Calculated properties

PdRb2H6 (Fm-3m), under biaxial strain of +0.5% in the (001) plane
functional: mBJ
remark: doubtful
effective mass of electrons: 1.11 m₀

C6Al2Cl10N2S4 (P-1), at 1.5 GPa
functional: MACE-MPA-0+D3(BJ) (machine-learned potential)
remark: doubtful: it relaxed to a cell whose proportions differ from the given one's by over 8%
average volume per atom: 20.4 A^3/atom
measured: C6Al2Cl10N2S4 (P-1) at ambient pressure: volume 22.63 Å³/atom (293 K, diffraction)

PuNa3O4 (Fmmm), under biaxial strain of +1.2% in the (001) plane
functional: PBEsol
lattice parameter along the a axis: 6.677 angstrom
b-axis length: 9.714 angstrom
unit-cell edge length c: 13.08 angstrom
ρ: 5.905 g/cm³
⟨d_NN⟩: 2.199 angstrom
min. Na–1NN distance: 2.360 angstrom
measured: PuNa3O4 (Fmmm): a = 6.651 Å (295 K, powder XRD, on the paper's own axes)

cesium tin bromide (CsSnBr3) (P4/mbm), under biaxial strain of +3% in the (001) plane
functional: HSE06
average volume per atom: 41.6 A^3/atom

Cu2Co5Ru (Immm)
functional: LDA
net magnetization: 0.97 μ_B/atom

PbGe2Si5 (Pmm2), at a pressure of 4 GPa
functional: PBEsol
remark: doubtful
Im(ñ) at 589 nm: 1.048

Ti4O5 (I4/m), under biaxial strain of +2% in the (100) plane
functional: HSE06
DOS within ~0.2 eV of E_F: 0.311 states/eV per atom
total energy per atom referenced to zero strain: 7.933 meV per atom
mean in-plane stress (negative in compression): 8.682 GPa

Au2YMg (P63/mmc)
functional: r2SCAN
ρ: 10.02 g/cm³
⟨d_NN⟩: 2.846 angstrom
lattice parameter along the a axis: 4.629 angstrom
unit-cell edge length c: 9.060 angstrom
average of the 11 shortest interatomic distances from the Au site: 2.983 angstrom